DFT results

GGA-PBEsol predicts that RuNiSi4 (P4/mmm) has an in-plane ρλ product of 11.24 10⁻¹⁶ Ω m², a product of resistivity and electron mean free path along the c direction of 19.50 10⁻¹⁶ Ω m², a Poisson's ratio (Voigt–Reuss–Hill average) of 0.368, a longitudinal sound velocity vl (polycrystalline) of 6.584 km/s, a speed of sound (shear waves, polycrystal) of 3.010 km/s and a θD from the mean sound velocity of 420.4 K.

GGA-PBEsol gives breithauptite (NiSb) (P63/mmc, hexagonal) an in-plane ρλ product of 9.563 10⁻¹⁶ Ω m² and a product of resistivity and electron mean free path along the c direction of 10.34 10⁻¹⁶ Ω m².

r2SCAN meta-GGA gives gamma-CMo (pressure: 10 GPa) an in-plane ρλ product of 15.73 10⁻¹⁶ Ω m² and a product of resistivity and electron mean free path along the c direction of 19.56 10⁻¹⁶ Ω m².

DFT-LDA gives F2Zr (I4/mmm, tetragonal) an in-plane ρλ product of 24.39 10⁻¹⁶ Ω m² and a product of resistivity and electron mean free path along the c direction of 5.777 10⁻¹⁶ Ω m².

DFT-LDA predicts that AuCuIn2 (P-3m1) has an in-plane ρλ product of 8.152 10⁻¹⁶ Ω m² and a product of resistivity and electron mean free path along the c direction of 8.500 10⁻¹⁶ Ω m².

r2SCAN meta-GGA gives NTi (+1.6% axial strain in the [111] direction) an in-plane ρλ product of 5.927 10⁻¹⁶ Ω m², a product of resistivity and electron mean free path along the c direction of 6.272 10⁻¹⁶ Ω m², a strain energy of 3.247 meV/atom and a uniaxial stress (tension positive) of 6.932 GPa.

r2SCAN meta-GGA gives AlRhRuW (P4mm, tetragonal) an in-plane ρλ product of 7.596 10⁻¹⁶ Ω m² and a product of resistivity and electron mean free path along the c direction of 9.469 10⁻¹⁶ Ω m².

GGA-PBEsol predicts that beta-brass (CuZn) (Pm-3m, cubic) (-1% isotropic strain within the (111) plane) has an in-plane ρλ product of 6.982 10⁻¹⁶ Ω m², a product of resistivity and electron mean free path along the c direction of 7.039 10⁻¹⁶ Ω m², a strain energy of 2.301 meV/atom and an avg. in-plane stress (+ = tension) of -3.166 GPa.

WC predicts that B2 AuZn (Pm-3m) (+0.5% uniaxial strain along [111]) has an in-plane ρλ product of 8.144 10⁻¹⁶ Ω m² and a product of resistivity and electron mean free path along the c direction of 8.020 10⁻¹⁶ Ω m².

r2SCAN meta-GGA gives Ti2Cd (I4/mmm) (+1.6% biaxial strain in the (001) plane) an in-plane ρλ product of 18.34 10⁻¹⁶ Ω m², a product of resistivity and electron mean free path along the c direction of 28.76 10⁻¹⁶ Ω m², a strain energy of 4.930 meV/atom and an avg. in-plane stress (+ = tension) of 2.598 GPa.

GGA-PBEsol predicts that CNNb2Si2 (P4mm, tetragonal) has an in-plane ρλ product of 9.618 10⁻¹⁶ Ω m², a product of resistivity and electron mean free path along the c direction of 11.26 10⁻¹⁶ Ω m², a Poisson's ratio (Voigt–Reuss–Hill average) of 0.263, a longitudinal sound velocity vl (polycrystalline) of 8.032 km/s, a speed of sound (shear waves, polycrystal) of 4.554 km/s and a θD from the mean sound velocity of 669.6 K.

DFT-LDA predicts that Au (+2% isotropic strain within the (001) plane) has an in-plane ρλ product of 8.319 10⁻¹⁶ Ω m² and a product of resistivity and electron mean free path along the c direction of 8.496 10⁻¹⁶ Ω m².

r2SCAN meta-GGA gives Li (Im-3m, cubic) (-3% isotropic strain within the (001) plane) an in-plane ρλ product of 9.623 10⁻¹⁶ Ω m², a product of resistivity and electron mean free path along the c direction of 9.611 10⁻¹⁶ Ω m², a strain energy of 0.480 meV/atom and an avg. in-plane stress (+ = tension) of -0.096 GPa.

GGA-PBE gives Pd2Ti (I4/mmm, tetragonal) an in-plane ρλ product of 9.170 10⁻¹⁶ Ω m² and a product of resistivity and electron mean free path along the c direction of 21.68 10⁻¹⁶ Ω m².

GGA-PBEsol predicts that Mo (+0.8% isotropic strain within the (001) plane) has an in-plane ρλ product of 6.017 10⁻¹⁶ Ω m², a product of resistivity and electron mean free path along the c direction of 5.853 10⁻¹⁶ Ω m², a strain energy of 3.576 meV/atom and an avg. in-plane stress (+ = tension) of 4.406 GPa.

r2SCAN meta-GGA gives MoNbSi (P3m1, trigonal) (at the lattice parameters of TaNbSi) an in-plane ρλ product of 9.198 10⁻¹⁶ Ω m² and a product of resistivity and electron mean free path along the c direction of 10.25 10⁻¹⁶ Ω m².

GGA-PBEsol predicts that MoTa (P4/nmm, tetragonal) (at the lattice parameters of WMo) has an in-plane ρλ product of 6.572 10⁻¹⁶ Ω m² and a product of resistivity and electron mean free path along the c direction of 7.298 10⁻¹⁶ Ω m².

GGA-PBEsol predicts that D022 Al3Hf has an in-plane ρλ product of 14.98 10⁻¹⁶ Ω m² and a product of resistivity and electron mean free path along the c direction of 15.66 10⁻¹⁶ Ω m².

GGA-PBE gives Ta (Im-3m) (+1% biaxial strain in the (001) plane) an in-plane ρλ product of 4.431 10⁻¹⁶ Ω m², a product of resistivity and electron mean free path along the c direction of 4.176 10⁻¹⁶ Ω m², a strain energy of 2.337 meV/atom and an avg. in-plane stress (+ = tension) of 2.174 GPa.

GGA-PBE predicts that AlB2-type MgB2 (P6/mmm) (+1.6% uniaxial strain along [0001], other dimensions held) has an in-plane ρλ product of 8.387 10⁻¹⁶ Ω m², a product of resistivity and electron mean free path along the c direction of 11.59 10⁻¹⁶ Ω m², a strain energy of 1.947 meV/atom and a uniaxial stress (tension positive) of 3.891 GPa.

r2SCAN meta-GGA gives Ca2N (R-3m, rhombohedral) (pressure: 3 GPa) an in-plane ρλ product of 20.73 10⁻¹⁶ Ω m² and a product of resistivity and electron mean free path along the c direction of 210.2 10⁻¹⁶ Ω m².

r2SCAN meta-GGA predicts that AlP2 (P6/mmm) has an in-plane ρλ product of 4.802 10⁻¹⁶ Ω m² and a product of resistivity and electron mean free path along the c direction of 8.610 10⁻¹⁶ Ω m².

GGA-PBEsol predicts that 2H-Ag (pressure: 4.5 GPa) has an in-plane ρλ product of 7.725 10⁻¹⁶ Ω m² and a product of resistivity and electron mean free path along the c direction of 8.533 10⁻¹⁶ Ω m².

GGA-PBE gives hcp Cd an in-plane ρλ product of 9.739 10⁻¹⁶ Ω m², a product of resistivity and electron mean free path along the c direction of 9.214 10⁻¹⁶ Ω m², a Hill shear modulus of 6.36 GPa, an E_Hill of 18.32 GPa, an elastic constant C11 of 63.69 GPa and an elastic constant C12 of 48.08 GPa. In the lab, it shows a shear modulus of 24.2 GPa, a Young's modulus of 55 GPa (close-packed hexagonal), a C11 of 121.2 GPa (single crystal) and a C12 of 39.5 GPa (single crystal, 300 K).